First-principles data

ZnHgSeTe (space group P2, No. 3), biaxially strained by -1.5% in the (001) plane by PBEsol (remark: doubtful: the gap is so narrow that the bands may be crossed or inverted) -> theoretical electronic band gap 0.08 eV
PdAg₂O₂ (space group Immm, No. 71) by r2SCAN (remark: without LO-TO splitting) -> highest-frequency Γ mode without LO–TO splitting 474 cm-1
γ-P3N5 (space group Imm2), at 2 GPa by PBEsol -> low-frequency dielectric constant 10.4 [expt.: P3N5 (amorphous): static permittivity = 4.4 (film, 298 K, plasma-deposited, independent of frequency)]
AlGa₃P₂As₂ (space group I2₁2₁2₁, No. 24) by PBE -> energy relative to the Pmm2 ordering 0.421 meV atom⁻¹
tungsten triselenide (space group P4/nmm, No. 129) by PBE (remark: doubtful: it relaxed to a cell whose proportions differ from the given one's by over 8%) -> mean atomic volume 37.9 Å^3/atom
AlNbN₂ (space group P6̄, No. 174) by PBEsol -> formation energy -0.99 eV per atom
SnGeSi₂O₈ (space group P1, No. 1), +0.75% [001] uniaxial strain by GLLB-SC (remark: doubtful) -> harmonic mean of the directional hole effective masses 3.273 m₀
Zn₃LuPAs₂ (space group P6̄m2, No. 187) by PET-OMAD-S (machine-learned potential) -> mean atomic volume 24.5 Å^3/atom
Na4MoWO8 (space group F-43m) by MACE-MPA-0 (machine-learned potential) -> mean atomic volume 14.1 Å^3/atom
Ni₃Sb (space group P6₃/mmc, No. 194) by PET-OMAD-S (machine-learned potential) -> lowest zone-center optical phonon frequency (negative if imaginary) 106.1 cm-1
TiSeTe, 2D sheet, uniaxial Δa/a0 = -1%, with a the shortest lattice vector by LDA (remark: doubtful) -> work function Φ 5.19 eV
delta-hafnium(III) nitride, at 1.5 gigapascals by PBEsol -> electronic DOS in a window of about ±0.2 eV centered on the Fermi energy 0.298 states/eV per atom, mean magnitude of the group velocity on the Fermi surface 11.09 10⁵ m/s, ħω_p (directional average) 9.383 eV, product of resistivity and electron mean free path, averaged over directions 6.469 10⁻¹⁶ Ω m² [expt.: HfN (Fm-3m): plasma energy = 8.01 eV (film, 295 K, Drude-Lorentz fit to published optical spectra)]
AlInAsSb (space group R3m, No. 160) by LDA -> mean atomic volume 27.9 Å^3/atom
hcp palladium (space group P6₃/mmc, No. 194), hexagonal close-packed starting structure by LDA (VWN) -> electronic DOS in a window of about ±0.2 eV centered on the Fermi energy 2.405 states/eV per atom, mean magnitude of the group velocity on the Fermi surface 2.401 10⁵ m/s
AlSb (space group F-43m), -1% uniaxial strain along [111] by PBEsol -> a-axis lattice constant 6.157 Å, D_calc 4.233 g/cc, nearest-neighbor distance averaged over all atoms 2.658 Å, minimum first-shell distance around Sb 2.658 Å, largest Sb–ligand distance in the first coordination shell 2.669 Å, average lateral strain 0.227 % [expt.: unstrained AlSb (cubic, F-43m): density = 4.26 g/cm³ (298 K); unstrained AlSb (sphalerite, F-43m): a = 6.136 Å (298 K)]
LuHf2Zr (space group Pmm2) by LDA -> mean atomic volume 22.0 Å^3/atom
IrLaGe₃ (space group I4mm, No. 107) by r2SCAN -> mean atomic volume 20.0 Å^3/atom
Zn₂Ti₃TaSi₂ (space group C2/m, No. 12) by optB88-vdW -> electronic DOS in a window of about ±0.4 eV centered on the Fermi energy 0.630 states/eV per atom
HfSi₄C₅ (space group P3m1, No. 156), at the lattice parameters of GeSi₄C₅ by PBE0 -> theoretical electronic band gap 2.35 eV
wurtzite gallium monophosphide by revPBE+D3(BJ) -> G_Hill 49.37 GPa, polycrystalline Young's modulus (Hill) 124.9 GPa, C11 161.0 GPa, C12 60.08 GPa, C13 41.25 GPa [expt.: GaP (F-43m): shear modulus = 55.3 GPa (isotropic average of measured elastic constants), Young's modulus = 142 GPa]
SiO2 (space group I-4), +1.5% biaxial strain in the (110) plane, other dimensions held by PBE -> nearest-neighbor distance averaged over all atoms 1.624 Å, minimum first-shell distance around O 1.621 Å, largest O–ligand distance in the first coordination shell 1.629 Å
ZnGeNAs (space group P3m1, No. 156), at 2.5 gigapascals by SCAN -> electronic DOS in a window of about ±0.2 eV centered on the Fermi energy 0.497 states/eV per atom
NiMnGeO₄ (space group Imma, No. 74) by r2SCAN -> magnetization M 0.00 μB per atom
CaCN2 (space group R-3m) by optB88-vdW -> mean atomic volume 14.6 Å^3/atom [expt.: volume = 14.54 Å³/atom (diffraction)]
ZnPd₅Se (space group P4/mmm, No. 123) by MACE-MPA-0 (machine-learned potential) -> mean atomic volume 16.1 Å^3/atom
GaScNAs (space group P3m1) by PBE -> bulk elastic modulus 87 GPa
MgLi₄GeO₄ (space group C2/m, No. 12), at 2.5 gigapascals by LAK -> theoretical direct band gap 1.965 eV
PbHgS2 (space group P3m1) by PW91 -> harmonic mean of the directional hole effective masses 0.662 m₀
cadmium dichloride, 2D sheet by GLLB-SC -> me* 0.55 m₀
Al5B2P7 (space group Imm2), +3% biaxial strain in the (001) plane, other dimensions held by PBEsol -> me* 0.35 m₀
wurtzite cadmium(II) selenide (space group P6₃mc, No. 186) by r²SCAN+D4 -> ΔE relative to the B1 phase -80.57 meV atom⁻¹
molybdic anhydride, 2D sheet by PBE0@PBE -> E_vac − E_CBM 6.05 eV